{"formula": "CoPdSi2", "sg": "P21, No. 4", "xc": "MACE-MPA-0 (machine-learned potential)", "remark": "without LO-TO splitting", "highest optical phonon frequency at Γ [cm⁻¹]": 363}
{"formula": "B5InP6", "sg": "P-62m, No. 189", "xc": "GFN1-xTB (tight binding)", "remark": "without LO-TO splitting", "highest optical phonon frequency at Γ [cm⁻¹]": 964}
{"formula": "Cd4PbSn3", "sg": "I-42m, No. 121", "xc": "PBEsol", "remark": "without LO-TO splitting", "highest optical phonon frequency at Γ [cm⁻¹]": 153}
{"formula": "InGaAl2O6", "sg": "Cm", "case": "-3% biaxial strain in the (010) plane, other dimensions held", "xc": "PBEsol", "remark": "without LO-TO splitting", "highest optical phonon frequency at Γ [cm⁻¹]": 830}
{"formula": "ScIn2GaO6", "sg": "R3", "xc": "MACE-MPA-0 (machine-learned potential)", "remark": "without LO-TO splitting", "highest optical phonon frequency at Γ [cm⁻¹]": 597}
{"formula": "BrClIn2O2", "sg": "Pmm2, No. 25", "xc": "SevenNet-0+D3(BJ) (machine-learned potential)", "remark": "without LO-TO splitting", "highest optical phonon frequency at Γ [cm⁻¹]": 544}
{"formula": "B2Os2Th", "sg": "Fddd, No. 70", "case": "(010) biaxial strain, ε = +1%", "xc": "PBEsol", "remark": "without LO-TO splitting", "highest optical phonon frequency at Γ [cm⁻¹]": 795}
{"formula": "hexagonal Na3Sb", "sg": "P63/mmc", "case": "+0.8% biaxial strain in the (0001) plane", "xc": "RPBE", "remark": "without LO-TO splitting", "highest optical phonon frequency at Γ [cm⁻¹]": 193}
{"formula": "InN", "case": "(0001) biaxial strain, ε = +3%", "xc": "GFN1-xTB (tight binding)", "remark": "without LO-TO splitting", "highest optical phonon frequency at Γ [cm⁻¹]": 413, "observed": "InN (F-43m): highest zone-centre phonon 457 cm⁻¹ (film, Raman scattering)"}
{"formula": "LaS", "sg": "Fm-3m, No. 225", "case": "constrained to the LaSe lattice", "xc": "PBEsol", "remark": "without LO-TO splitting", "highest optical phonon frequency at Γ [cm⁻¹]": 218}
{"formula": "ordered InP0.5As0.5", "sg": "P-4m2, No. 115", "case": "(001) biaxial strain, ε = +3%", "xc": "GFN1-xTB (tight binding)", "remark": "without LO-TO splitting", "highest optical phonon frequency at Γ [cm⁻¹]": 317}
{"formula": "zinc-blende CdO", "xc": "optB88-vdW+U", "remark": "without LO-TO splitting", "highest optical phonon frequency at Γ [cm⁻¹]": 330, "observed": "CdO (rocksalt, Fm-3m): highest zone-centre phonon 262 cm⁻¹ (infrared measurements)"}
{"formula": "ordered Sc0.75Al0.25N", "sg": "Cmmm, No. 65", "case": "-1% [001] uniaxial strain", "xc": "CHGNet 0.3.0 (machine-learned potential)", "remark": "without LO-TO splitting", "highest optical phonon frequency at Γ [cm⁻¹]": 608}
{"formula": "Co3Pt", "sg": "Pm-3m", "xc": "r2SCAN", "remark": "without LO-TO splitting", "highest optical phonon frequency at Γ [cm⁻¹]": 223}
{"formula": "AuScI4", "sg": "C2/m", "xc": "PET-MAD-S 1.6+D3(BJ) (machine-learned potential)", "remark": "without LO-TO splitting", "highest optical phonon frequency at Γ [cm⁻¹]": 234}
{"formula": "MnScVZr", "sg": "Pmmm, No. 47", "xc": "SevenNet-l3i5 (machine-learned potential)", "remark": "not the ground state; without LO-TO splitting", "highest optical phonon frequency at Γ [cm⁻¹]": 270}